First-principles data

formula, space group, case, method, remark, result, measured
MoReS2Se2, P3m1, -, PW91, -, D(E) averaged from about 0.2 eV below to about 0.2 eV above E_F 0.481 states/eV per atom, -
gamma-Y₂Si₂O₇, -, -, MACE-MPA-0 (machine-learned potential), -, B_0 126 GPa, "bulk modulus 112 GPa (γ, ceramic)"
monoclinic InGaAl₂O₆, Cm, -1% biaxial strain in the (010) plane, DFT (r2SCAN), -, theoretical minimum vertical band gap 3.888 eV, -
tetragonal Ba₂TaOsO₆, P4/mmm, -, DFT-PBEsol, -, D(E) averaged from about 0.2 eV below to about 0.2 eV above E_F 0.389 states/eV per atom, -
trigonal HfTiN₂, P3m1, -1% uniaxial strain along [1-100], DFT-PBEsol, -, lattice parameter a 3.073 angstrom; cell length c 15.05 angstrom; density 10.24 g cm⁻³; mean distance to the closest neighbouring atom 2.157 angstrom; shortest N–neighbor distance in the first coordination shell 2.115 angstrom; first-shell N bond distance (max.) 2.230 angstrom, -
D022 VPd₃, I4/mmm, -1.2% biaxial strain in the (001) plane, DFT-PBEsol, -, average volume per atom 13.9 Å^3/atom, unstrained VPd3 (I4/mmm): volume 14.34 Å³/atom (diffraction)
cubic BaZrO₃, -, +2.4% biaxial strain in the (110) plane, PET-MAD-S 1.6+D3(BJ) (machine-learned potential), -, total energy per atom referenced to zero strain 15.86 meV/atom; mean biaxial stress (tension positive) 6.870 GPa, -
rhombohedral In₂Ga₃PSb₄, R3m, -, PET-MAD-S 1.6 (machine-learned potential), without LO-TO splitting, highest phonon wavenumber at q = 0 (without LO–TO splitting) 340 cm-1, -
Si5C3Ge2, I-4m2, -3% biaxial strain in the (001) plane, DFT (r2SCAN), -, average volume per atom 13.5 Å^3/atom, -
orthorhombic W₄GeSi₇, Amm2, at 8 GPa, SCAN, -, D(E) averaged from about 0.4 eV below to about 0.4 eV above E_F 0.093 states/eV per atom, -
VWS2Se2, -, "sheet, +4% uniaxial strain in its plane, at right angles to a shortest lattice vector, other dimensions held", DFT-PBEsol, doubtful, vacuum work function 5.81 eV, -
Cr2Ti4O11, C2/m, -, DFT (r2SCAN), -, net magnetic moment μ 0.35 Bohr magnetons per atom, -